First-principles data

Crystal & Symmetry & Theory & Volume [Å³/atom] & experiment \\
\hline
AgTi & Fd$\bar{3}$m & EAM (force field) & 17.7 & AgTi (P4/mmm): volume = 17.17 Å³/atom (diffraction) \\
CsScTe2 & P63/mmc & LDA & 33.2 & - \\